First-principles data

| compound | space group | system | theory | remark | result | measured |
|---|---|---|---|---|---|---|
| FeGe2F6 | P-1 | (001) biaxial strain, ε = -2% | r2SCAN+rVV10 | - | unit cell dimension a 4.917 angstrom; lattice parameter b 4.942 angstrom; length of lattice vector c 5.892 angstrom; crystallographic density D_x 3.972 g/cm³; average nearest-neighbor distance ⟨d_NN⟩ 1.885 angstrom; shortest center-to-vertex distance in the Fe coordination polyhedron 2.018 angstrom | - |
| quaternary Heusler MnRhCoSn | F-43m | - | DFT (r2SCAN) | - | unit cell dimension a 6.144 angstrom; crystallographic density D_x 9.608 g/cm³; average nearest-neighbor distance ⟨d_NN⟩ 2.660 angstrom | a = 6.149 Å (powder XRD) |
| NbTi3C2N2 | R-3m | P = 12 GPa | DFT (r2SCAN) | - | unit cell dimension a 3.021 angstrom; length of lattice vector c 29.61 angstrom; crystallographic density D_x 6.140 g/cm³; average nearest-neighbor distance ⟨d_NN⟩ 2.118 angstrom; shortest center-to-vertex distance in the Ti coordination polyhedron 2.108 angstrom; maximum distance from Ti to its first-shell neighbors 2.143 angstrom | - |
| Mn3Cr2V | P4/mmm | - | DFT (r2SCAN) | - | unit cell dimension a 2.813 angstrom; length of lattice vector c 8.434 angstrom; crystallographic density D_x 7.954 g/cm³; average nearest-neighbor distance ⟨d_NN⟩ 2.431 angstrom; shortest center-to-vertex distance in the Mn coordination polyhedron 2.425 angstrom; maximum distance from Mn to its first-shell neighbors 2.455 angstrom | - |
| C6F8O4 | P-1 | P = 1.5 GPa | rVV10 | - | unit cell dimension a 4.322 angstrom; length of lattice vector c 9.461 angstrom; crystallographic density D_x 2.452 g/cm³; average nearest-neighbor distance ⟨d_NN⟩ 1.318 angstrom; shortest center-to-vertex distance in the C coordination polyhedron 1.204 angstrom; maximum distance from C to its first-shell neighbors 1.482 angstrom | - |
| Fe2Nb2Sc2SiGe3 | Cm | (100) biaxial strain, ε = +1.5% | DFT (r2SCAN) | - | unit cell dimension a 9.904 angstrom; lattice parameter b 3.870 angstrom; length of lattice vector c 9.564 angstrom; crystallographic density D_x 6.533 g/cm³; average nearest-neighbor distance ⟨d_NN⟩ 2.457 angstrom; shortest center-to-vertex distance in the Si coordination polyhedron 2.243 angstrom | - |
| ordered HgSe0.75Te0.25 | R3m | (0001) biaxial strain, ε = -2% | DFT (r2SCAN) | - | unit cell dimension a 4.360 angstrom; length of lattice vector c 44.36 angstrom; crystallographic density D_x 7.958 g/cm³; average nearest-neighbor distance ⟨d_NN⟩ 2.679 angstrom; shortest center-to-vertex distance in the Hg coordination polyhedron 2.642 angstrom; maximum distance from Hg to its first-shell neighbors 2.822 angstrom | - |
| IrLaSi | P2_13 | P = 2 GPa | DFT (r2SCAN) | - | unit cell dimension a 6.378 angstrom; crystallographic density D_x 9.197 g/cm³; average nearest-neighbor distance ⟨d_NN⟩ 2.588 angstrom; shortest center-to-vertex distance in the Ir coordination polyhedron 2.326 angstrom; maximum distance from Ir to its first-shell neighbors 2.326 angstrom; change in cell volume -1.620 % | IrLaSi (P213) at ambient pressure: a = 6.363 Å (diffraction) |
| PbO2 (lead(IV) oxide) | Pnma | - | DFT (r2SCAN) | - | unit cell dimension a 8.101 angstrom; lattice parameter b 3.521 angstrom; length of lattice vector c 5.643 angstrom; crystallographic density D_x 9.871 g/cm³; average nearest-neighbor distance ⟨d_NN⟩ 2.216 angstrom | PbO2 (tetragonal, P42/mnm): density = 9375 kg/m³ (293 K) |
| C18H4Cl4As4S4 | P-1 | +1.5% strain applied along the [001] axis | r2SCAN+D3(BJ) | - | unit cell dimension a 7.145 angstrom; lattice parameter b 8.425 angstrom; length of lattice vector c 10.05 angstrom; crystallographic density D_x 2.413 g/cm³; average nearest-neighbor distance ⟨d_NN⟩ 1.456 angstrom; shortest center-to-vertex distance in the C coordination polyhedron 1.082 angstrom | - |
| C10H14FeN4O12 | P-1 | P = 2 GPa | r2SCAN+rVV10 | doubtful: two programs disagree under rVV10 | unit cell dimension a 4.876 angstrom; lattice parameter b 7.513 angstrom; length of lattice vector c 9.296 angstrom; shortest center-to-vertex distance in the Fe coordination polyhedron 2.012 angstrom; maximum distance from Fe to its first-shell neighbors 2.129 angstrom | C10H14FeN4O12 (P-1): a = 5.036, b = 9.626, c = 8.128 Å (292 K, X-ray diffraction, on the paper's own axes) |
| V2TiReS8 | Pmm2 | Pmm2 order with 57% unlike pairs | r2SCAN+D3(BJ) | - | unit cell dimension a 3.172 angstrom; lattice parameter b 12.05 angstrom; length of lattice vector c 5.522 angstrom; crystallographic density D_x 4.661 g/cm³; average nearest-neighbor distance ⟨d_NN⟩ 2.357 angstrom | - |
| Cu6Ge | R-3m | - | DFT (r2SCAN) | - | unit cell dimension a 4.076 angstrom; length of lattice vector c 17.51 angstrom; crystallographic density D_x 8.975 g/cm³; average nearest-neighbor distance ⟨d_NN⟩ 2.468 angstrom | - |
| SnNb5 | Cmmm | - | DFT (r2SCAN) | - | unit cell dimension a 4.622 angstrom; lattice parameter b 13.81 angstrom; length of lattice vector c 3.482 angstrom; crystallographic density D_x 8.717 g/cm³; average nearest-neighbor distance ⟨d_NN⟩ 2.846 angstrom | - |
| Cu4Ti3Co | P4mm | - | DFT (r2SCAN) | - | unit cell dimension a 3.661 angstrom; length of lattice vector c 7.814 angstrom; crystallographic density D_x 7.242 g/cm³; average nearest-neighbor distance ⟨d_NN⟩ 2.560 angstrom; shortest center-to-vertex distance in the Ti coordination polyhedron 2.589 angstrom; maximum distance from Ti to its first-shell neighbors 2.860 angstrom | - |
| Ga8TeSe4S3 | P3m1 | P = 2 GPa | HSE06+D3 | - | unit cell dimension a 3.693 angstrom; length of lattice vector c 31.02 angstrom; crystallographic density D_x 4.973 g/cm³; average nearest-neighbor distance ⟨d_NN⟩ 2.409 angstrom; shortest center-to-vertex distance in the S coordination polyhedron 2.356 angstrom; maximum distance from S to its first-shell neighbors 2.357 angstrom | - |
| PtRhCo8 | P4/m | +1% biaxial strain in the (001) plane | DFT (r2SCAN) | - | unit cell dimension a 5.793 angstrom; length of lattice vector c 3.532 angstrom; crystallographic density D_x 10.78 g/cm³; average nearest-neighbor distance ⟨d_NN⟩ 2.507 angstrom; shortest center-to-vertex distance in the Rh coordination polyhedron 2.560 angstrom; maximum distance from Rh to its first-shell neighbors 2.567 angstrom | - |
| La6PAs5 | C2/m | - | DFT (r2SCAN) | - | unit cell dimension a 7.564 angstrom; lattice parameter b 13.10 angstrom; length of lattice vector c 7.563 angstrom; crystallographic density D_x 5.825 g/cm³; average nearest-neighbor distance ⟨d_NN⟩ 3.071 angstrom; conventional-cell β 109.5 degrees | - |
| ordered Na0.8Li0.2I | R-3m | (11-20) biaxial strain, ε = -1% | hybrid DFT (HSE06) | - | unit cell dimension a 4.486 angstrom; length of lattice vector c 55.10 angstrom; crystallographic density D_x 3.768 g/cm³; average nearest-neighbor distance ⟨d_NN⟩ 3.146 angstrom; shortest center-to-vertex distance in the Na coordination polyhedron 3.195 angstrom; maximum distance from Na to its first-shell neighbors 3.229 angstrom | - |
| Ti2TaAl | P4/mmm | - | DFT (r2SCAN) | - | unit cell dimension a 3.293 angstrom; length of lattice vector c 6.240 angstrom; crystallographic density D_x 7.451 g/cm³; average nearest-neighbor distance ⟨d_NN⟩ 2.797 angstrom | - |
| ordered Ga0.875Al0.125N | Cm | P = 4 GPa | DFT (r2SCAN) | - | unit cell dimension a 21.26 angstrom; lattice parameter b 3.158 angstrom; length of lattice vector c 5.468 angstrom; crystallographic density D_x 5.871 g/cm³; average nearest-neighbor distance ⟨d_NN⟩ 1.920 angstrom; shortest center-to-vertex distance in the Al coordination polyhedron 1.884 angstrom | - |
| Bi2RuKO6 | R3 | (0001) biaxial strain, ε = -3.6% | DFT-PBEsol | - | unit cell dimension a 5.559 angstrom; length of lattice vector c 16.38 angstrom; crystallographic density D_x 7.436 g/cm³; average nearest-neighbor distance ⟨d_NN⟩ 2.063 angstrom; shortest center-to-vertex distance in the Bi coordination polyhedron 2.175 angstrom; maximum distance from Bi to its first-shell neighbors 2.523 angstrom | - |
| VMo2 | I4/mmm | - | DFT (r2SCAN) | - | unit cell dimension a 3.096 angstrom; length of lattice vector c 9.270 angstrom; crystallographic density D_x 9.076 g/cm³; average nearest-neighbor distance ⟨d_NN⟩ 2.673 angstrom; smallest separation between any molybdenum atom and another atom 2.673 angstrom | - |
| ordered In4.5Ga0.5Pb | P4/mmm | - | DFT (r2SCAN) | - | unit cell dimension a 5.081 angstrom; length of lattice vector c 12.47 angstrom; crystallographic density D_x 7.828 g/cm³; average nearest-neighbor distance ⟨d_NN⟩ 3.247 angstrom; shortest center-to-vertex distance in the Ga coordination polyhedron 3.180 angstrom; maximum distance from Ga to its first-shell neighbors 3.593 angstrom | - |
| Co4Zr3Si4 | Immm | - | DFT (r2SCAN) | - | unit cell dimension a 3.772 angstrom; lattice parameter b 6.426 angstrom; length of lattice vector c 12.66 angstrom; crystallographic density D_x 6.731 g/cm³; average nearest-neighbor distance ⟨d_NN⟩ 2.441 angstrom; shortest center-to-vertex distance in the Si coordination polyhedron 2.333 angstrom | - |
| Al7Ag | Fm-3m | - | DFT (r2SCAN) | - | unit cell dimension a 8.012 angstrom; crystallographic density D_x 3.832 g/cm³; average nearest-neighbor distance ⟨d_NN⟩ 2.833 angstrom | - |
| NiFeBaP2O8 | R3 | - | DFT (r2SCAN) | - | unit cell dimension a 4.834 angstrom; length of lattice vector c 23.36 angstrom; crystallographic density D_x 4.655 g/cm³; average nearest-neighbor distance ⟨d_NN⟩ 1.722 angstrom | - |
| Cu9Pd2Pt | P4/mmm | - | DFT (r2SCAN) | - | unit cell dimension a 3.681 angstrom; length of lattice vector c 11.04 angstrom; crystallographic density D_x 10.88 g/cm³; average nearest-neighbor distance ⟨d_NN⟩ 2.601 angstrom | - |
| InSbSe2 | P4/mmm | - | DFT (r2SCAN) | - | unit cell dimension a 4.202 angstrom; length of lattice vector c 5.884 angstrom; crystallographic density D_x 6.306 g/cm³; average nearest-neighbor distance ⟨d_NN⟩ 2.942 angstrom | - |
| Sc4SbTeSeS | P2/m | - | DFT (r2SCAN) | - | unit cell dimension a 6.863 angstrom; lattice parameter b 3.928 angstrom; length of lattice vector c 6.928 angstrom; crystallographic density D_x 5.081 g/cm³; average nearest-neighbor distance ⟨d_NN⟩ 2.706 angstrom; conventional-cell β 109.0 degrees | - |
| AlTeS | P2_1/c | - | DFT (r2SCAN) | - | unit cell dimension a 6.711 angstrom; lattice parameter b 4.587 angstrom; length of lattice vector c 9.125 angstrom; crystallographic density D_x 4.413 g/cm³; average nearest-neighbor distance ⟨d_NN⟩ 2.483 angstrom; conventional-cell β 90.21 degrees | - |
| Al3AuO6 | P-1 | - | hybrid DFT (HSE06) | - | unit cell dimension a 2.973 angstrom; lattice parameter b 5.041 angstrom; length of lattice vector c 6.898 angstrom; crystallographic density D_x 6.204 g/cm³; average nearest-neighbor distance ⟨d_NN⟩ 1.829 angstrom; shortest center-to-vertex distance in the Au coordination polyhedron 1.960 angstrom | - |